CsBaVO3 in Cmce, no. 64 / r2SCAN meta-GGA / largest on-site spin moment: 1.700 μB
gadolinium dodecaboride (GdB12) in Fm-3m, no. 225, +2% uniaxial strain along [110], other dimensions held / DFT (PBEsol) / total magnetic moment per atom: 0.53 μB/atom
hexagonal Sb2Te / PET-OMat-S (machine-learned potential) / volume: 33.6 Å^3/atom
ordered Co2Si0.25Ge0.75 in P-6m2, no. 187, at 5 GPa / r2SCAN meta-GGA / ΔV/V_0: -2.036 %
CdHgAsI in R3m, no. 160, +1.5% biaxial strain in the (11-20) plane / MACE-MPA-0 (machine-learned potential) / elastic strain energy: 2.309 meV/atom / mean biaxial stress (tension positive): 0.681 GPa
ScLuO3 in P3m1, no. 156 / DFT (PBEsol) / volume: 11.5 Å^3/atom
WMoN2 in Pmm2 / r2SCAN meta-GGA (remark: without LO-TO splitting) / highest Γ-point phonon frequency: 585 cm-1
Pb3CdSn2S6 in Cmmm, -0.75% biaxial strain in the (100) plane / DFT (PBEsol) (remark: doubtful: the average over energy may be far from the value at the Fermi level itself, and can even change the other way) / density of states N(E) averaged over approximately E_F ± 0.4 eV: 0.059 states/eV per atom
CsCr3F10 in Fm-3m, no. 225 / r2SCAN meta-GGA / total magnetic moment per atom: 0.64 μB/atom
hexagonal cadmium telluride / r2SCAN meta-GGA / volume: 35.3 Å^3/atom; vs measured: CdTe (F-43m): volume = 34.01 Å³/atom (diffraction)
lithium bismuthate (LiBiO3) in R-3c, no. 167 / DFT (PBE) / effective mass of electrons: 0.46 mₑ
GaBSb2 in R3m, on the lattice of InBSb2 / DFT (PBEsol) / average nearest-neighbor distance ⟨d_NN⟩: 2.457 Å / average Ga-site bond length (4 nearest neighbors): 2.670 Å
CaCd2S3 in Cmmm, no. 65 / DFT (PBEsol) / density of states N(E) averaged over approximately E_F ± 0.2 eV: 0.185 states/eV per atom
MgNiO2 in Fd-3m, no. 227 / DFT (PBE) / largest on-site spin moment: 1.561 μB
ordered In0.5Ga0.5P in P3m1, no. 156 / DFT (PBE) / bulk modulus: 65 GPa
Hf3SiO8 in Immm, no. 71, -0.8% uniaxial strain along [010] / DFT (PBEsol) / volume: 11.1 Å^3/atom
AgLi2CuS2 in P-6m2, no. 187, at 4 GPa / MACE-MPA-0 (machine-learned potential) / volume: 15.2 Å^3/atom
PbZrO3 in Pnma / r2SCAN meta-GGA (remark: doubtful: it includes the strain energy of another functional's geometry) / ΔE relative to Amm2: 2.18 meV/atom
3C-silicon carbide in F-43m, no. 216 / PBE+D3(BJ) / average ε_∞: 6.944 / mean long-wavelength refractive index: 2.635 / optical birefringence (extraordinary minus ordinary): 0.000; vs measured: electronic permittivity = 6.52 (3C), refractive index = 2.7 (3C, at 500 nm); SiC (6-layer polytype, P63mc): size of the birefringence = 0.043 (at 589 nm, Thibault's sodium-light value)
SbAlPAs in P3m1, no. 156 / DFT (PBEsol) / volumetric mass density: 3.953 g cm⁻³ / average nearest-neighbor distance ⟨d_NN⟩: 2.486 Å / a-axis lattice constant: 3.881 Å / cell parameter along the c axis: 8.201 Å / average Sb-site bond length (4 nearest neighbors): 2.894 Å
VW2MoS8 in P3m1, no. 156, at 1.5 GPa / PBE+D3(BJ) / ΔV/V_0: -2.635 %
Y2MnNiO6 in P-6m2, no. 187 / r2SCAN meta-GGA / largest on-site spin moment: 3.099 μB; vs measured: Y2MnNiO6 (P21/c): ordered moment = 3.12 μB (for Mn, 10 K, neutron powder diffraction)
NiSiN2 in P3m1, +3% shear strain between [11-20] and [0001] / DFT (PBEsol) / average nearest-neighbor distance ⟨d_NN⟩: 1.777 Å / distance from silicon to the closest atom in its first coordination shell: 1.734 Å / maximum first-shell Si–neighbour separation r_max: 1.786 Å
TaVCN in P4/mmm, no. 123 / PET-MAD-S 1.6 (machine-learned potential) (remark: without LO-TO splitting) / highest Γ-point phonon frequency: 599 cm-1